DFT results

Within TM, FeCo2NiN [P4/mmm] (on the lattice of FeCo2PdN) is found to have a magnetization M of 1.28 Bohr magnetons per atom.

Within DFT-PBEsol, Cd4MgSe4Te [Imm2] is found to have a lowest q = 0 optical phonon frequency ν_opt (minus sign if imaginary) of 30.61 cm⁻¹.

Within DFT (r2SCAN), NiSn [P63/mmc] (+1.5% uniaxial strain along [0001]) is found to have a length of lattice vector a of 3.927 Å, a c of 5.119 Å, a ρ of 8.619 g/cm3, an average nearest-neighbour interatomic distance of 2.581 Å, a d_min(Sn–first shell) of 2.603 Å and a maximum distance from Sn to its first-shell neighbors of 2.603 Å. Experiment gives unstrained NiSn (NiAs type, P63/mmc) a = 4.048, c = 5.123 Å.

beta-Ga₂Se₃ [Cc, monoclinic] (biaxially strained by -0.8% in the (001) plane) was studied in hybrid DFT (HSE06), where its V/N equals 25.1 Å³ per atom. In experiments on unstrained Ga2Se3 (Cc), the volume is 24.56 Å³/atom (diffraction).

Ga₄In₂N₄SbP [Cm, monoclinic] was studied in DFT (r2SCAN), where its V/N equals 16.0 Å³ per atom.

Within hybrid DFT (HSE06), GeO₂ [Pna2₁, orthorhombic] ([100] axis strained uniaxially by -0.5%) is found to have a V/N of 16.1 Å³ per atom. In experiments on unstrained GeO2 (P42/mnm), the volume is 9.26 Å³/atom (diffraction).

Sc₂AlN₃ [Immm, orthorhombic] was studied in DFT-PBEsol, where its calculated lowest direct bandgap equals 1.507 eV.

TaRh₃ [R-3m, rhombohedral] was studied in hybrid DFT (HSE06), where its calculated E_g equals 0.00 eV.

RbCa₄P₂As [P4/mmm, tetragonal] was studied in MS1, where its average electron effective mass equals 0.49 m_e.

Within N12, TaNb₂Mo₂Rh [I4mm, tetragonal] (at a pressure of 8 GPa) is found to have a density of states within about 0.4 eV of the Fermi energy of 0.695 states/eV per atom.

Bi₂VSbO₈ [I-4, tetragonal] was studied in DFT (r2SCAN), where its ρ equals 7.524 g/cm3, its average nearest-neighbour interatomic distance equals 1.909 Å, its length of lattice vector a equals 5.244 Å, its c equals 11.54 Å, its mean bond length at the V site for 4-fold coordination equals 1.732 Å and its mean bond length at the Sb site for 4-fold coordination equals 1.888 Å.

Within hybrid DFT (HSE06), Cs₂RhF₅ [P4/mmm, tetragonal] is found to have a calculated E_g of 2.60 eV.

Within DFT (r2SCAN), Ta₄TiN₅ [P-6m2, hexagonal] is found to have an enthalpy of formation of -1.39 eV per atom.

Y₆BiO₁₂ [R-3, rhombohedral] ([0001] axis strained by -2.4%, remaining dimensions unchanged) was studied in r2SCAN-L, where its density of states within about 0.4 eV of the Fermi energy equals 0.581 states/eV per atom.

SrTiF6 [R-3m] was studied in DFT (r2SCAN) (remark: doubtful: two programs disagree under PBEsol), where its signed birefringence (n_ε − n_ω) equals 0.041.

ScAlWO₆ [P-31c, trigonal] was studied in hybrid DFT (HSE06), where its V/N equals 10.4 Å³ per atom.

LaCuO₃ [R-3c, rhombohedral] ([0001] axis strained uniaxially by +2.4%) was studied in r2SCAN+SOC, where its V/N equals 11.6 Å³ per atom. In the lab, unstrained LaCuO3 (R-3c) shows a volume of 11.54 Å³/atom (diffraction).

Within r2SCAN+rVV10, PbP [C2/m, monoclinic] is found to have a lowest q = 0 optical phonon frequency ν_opt (minus sign if imaginary) of -51.03 cm⁻¹.

AlIn₃N₂PAs [P1, triclinic] ([001] axis strained uniaxially by -1%) was studied in hybrid DFT (HSE06), where its V/N equals 18.8 Å³ per atom.

ordered Hg₀.₄Zn₀.₆S₀.₄Se₀.₆ [R3m, rhombohedral] was studied in PBE0, where its calculated lowest direct bandgap equals 1.400 eV.

Sc3InYN5 [R3m] was studied in hybrid DFT (HSE06), where its calculated E_g equals 1.48 eV.

Zn6S5Te [Cm] was studied in Stillinger-Weber (force field), where its V/N equals 21.4 Å³ per atom.

Within PET-OMat-S (machine-learned potential), MnFe2ZnN [P4/mmm] (remark: without LO-TO splitting) is found to have a highest phonon wavenumber at q = 0 (without LO–TO splitting) of 581 cm⁻¹.

Within DFT-PBEsol, PbBr₂ [Fm-3m, cubic] is found to have a V/N of 32.0 Å³ per atom. Experiment gives PbBr2 (Pnma) a volume of 30.34 Å³/atom (diffraction).